DFT results

* ZnHg2SSe2 [Cm, monoclinic], (010) face, 6.3 Å slab: DFT-PBE theoretical band gap 1.05 eV
* GeSb2Se4 [R3m, rhombohedral]: DFT (LDA) theoretical band gap 0.24 eV
* MnMgK2F6 [C2/m, monoclinic], (110) face, 6.2 Å slab: DFT-PBE theoretical band gap 2.15 eV
* rhombohedral Bi2Se3 [R-3m], sheet, 1 layer: HSE06@PBE theoretical band gap 1.46 eV [experiment: Bi2Se3 (tetradymite-type layered, R-3m): optical gap 0.63 eV (few layers, film, 3 layers, optical absorption)]
* Sc3C2F [P-3m1, trigonal], (11-20) face, 8.3 Å slab: DFT-PBEsol theoretical band gap 0.34 eV
* SnZnN2 [P3m1, trigonal], (11-20) face, 5.1 Å slab: DFT-PBEsol theoretical band gap 0.29 eV
* CuPt-type In0.5Al0.5P, (11-20) face, 8.1 Å slab: DFT-HSE06 theoretical band gap 2.19 eV [experiment: In0.5Al0.5P (zincblende random alloy, F-43m): smallest direct gap 2.6 eV (film, low-temperature optical absorption)]
* SnGe2N4 [P21/m, monoclinic], (010) face, 4.8 Å slab: HSE06@PBE theoretical band gap 0.92 eV
* In4CdZnO8 [F-43m, cubic]: BLYP theoretical band gap 1.12 eV
* Cu2Ni, (111) film, thickness ≈ 13 Å, V substituted for the outermost Cu: RPBE theoretical band gap 0.00 eV
* beta-SnTe, (001) face, 15.7 Å slab: DFT-HSE06 theoretical band gap 0.43 eV [experiment: bulk SnTe (NaCl type, Fm-3m): band gap 0.18 eV (at L)]
* monoclinic HfO2, (010) face, 10.4 Å slab: HSE03 theoretical band gap 2.73 eV [experiment: bulk HfO2 (monoclinic, P21/c): band gap 6.0 eV (approximate)]
* HfZr7C2N6 [Pm]: DFT-PBEsol theoretical band gap 0.00 eV
* Be2CaAs2 [P-3m1, trigonal], (11-20) face, 5.8 Å slab: HSE06@PBE theoretical band gap 1.44 eV
* AuGe2, (311) film, thickness ≈ 8 Å, Sn substituted for the outermost Ge: vdW-DF-cx theoretical band gap 0.00 eV
* Pt2HfS6 [P-31m, trigonal]: PBE+D3(BJ) theoretical band gap 0.88 eV
* Al2Ti, (010) film, ≈12-Å-thick layer: WC theoretical band gap 0.00 eV
* Cu2SrO2 [I41/amd, tetragonal]: rSCAN theoretical band gap 2.10 eV [experiment: band gap 3.3 eV (tetragonal, direct)]
* rock salt ZrN [Fm-3m, cubic], (110) face, 11.2 Å slab: WC theoretical band gap 0.00 eV [experiment: bulk ZrN (NaCl type, Fm-3m): band gap 0 eV (a metal, no gap)]
* Al2GaInN4 [I-4, tetragonal]: HSE06@PBE theoretical band gap 3.10 eV
* VS2 [P-3m1], sheet, 3 layers: DFT-PBE theoretical band gap 0.00 eV
* ordered WS1.5Se0.5 [P2/m, monoclinic]: DFT (LDA) theoretical band gap 0.74 eV
* Al4GeO8 [C2/m, monoclinic], (001) face, 22.7 Å slab: HSE06@PBE theoretical band gap 3.99 eV
* monoclinic Ga2S3 [Cc, monoclinic]: PBE0@PBE theoretical band gap 3.65 eV [experiment: band gap 3.05 eV (monoclinic, single crystal, 300 K, thermoreflectance)]
* ordered Cs0.25Na0.75 [P4/mmm, tetragonal]: DFT-PBE theoretical band gap 0.00 eV
* B2NAs [P1, triclinic]: PBE+D3(BJ) (remark: doubtful: it relaxed to a cell whose proportions differ from the given one's by over 8%) theoretical band gap 0.00 eV
* ZnHgCdMgS4 [P3, trigonal]: DFT-PBE theoretical band gap 1.19 eV
* Zn2As3I [C2/c, monoclinic], (001) face, 3.9 Å slab: HSE06@PBE theoretical band gap 1.81 eV
* BiCsF6 [R-3, rhombohedral], (11-20) face, 8.2 Å slab: HSE06@PBE theoretical band gap 5.19 eV
* SnZrS4 [Imma, orthorhombic], (110) face, 7.6 Å slab: DFT-PBE theoretical band gap 0.72 eV
* ordered MgS0.5Se0.5 [R-3m, rhombohedral]: HSE06@PBE theoretical band gap 2.95 eV
* Zr2NiPdSn2 [P-4m2]: PBE0 theoretical band gap 0.92 eV